Calculated properties

At the HSE level, the (110) facet of β-mercury sulfide (F-43m, no. 216) (14.6-Å-thick slab) shows a calculated band gap of 1.1 eV. Experiment gives HgS (F-43m) an optical gap of 0.54 eV (film, absorption edge from transmission and reflection).